First-principles data

RPBE gives trigonal ordered Na1.5Li1.5P [P3m1] a calculated band gap of 1.0 eV.
PBEsol gives rhombohedral AuGaIN [R3m] a calculated band gap of 0.0 eV.
PBEsol gives rhombohedral Co3GeSi3W [R3] an energy of formation of -0.3 eV per atom.
PBE+D3(BJ) gives trigonal ReSSe3W [P3m1] a net moment of 0.0 μB per atom.
PBE+D3(BJ) gives Bi2S3 [R-3m] (on the lattice of Bi2Se3) a mean electron mass of 0.22 electron masses. In experiments on Bi2S3 (Pnma), the electron mass is 0.76 m_e (polycrystal, 3.4e+19 carriers per cm³, 295 K).
PBE gives ScBi2FeO6 [R3] (+1% biaxial strain in the (0001) plane, other dimensions held) a largest spin moment on one atom of 3.926 μB, an energy relative to the unstrained cell of 2.030 meV/atom and a mean in-plane stress, positive in tension of 2.644 GPa.
PBEsol+SOC gives monoclinic Ge7Ta6W [C2/m] (remark: doubtful: it includes the strain energy of another functional's geometry) an energy of formation of 0.0 eV per atom.
PBE+D3(BJ) gives a nanosheet of ordered In0.5Ga0.5Se (+3% in-plane biaxial strain) an ionization potential of 5.5 eV.